DFT results

β′-lithium nickel phosphate / r2SCAN+U / largest atom-resolved magnetic moment 1.73 Bohr magnetons / saturation magnetic polarisation Js 0.00 T / FM stabilisation energy against the most favourable competing order -7 meV per magnetic atom; vs measured: LiNiPO4 (olivine, Pnma): ordered moment = 2.2 μB (for Ni)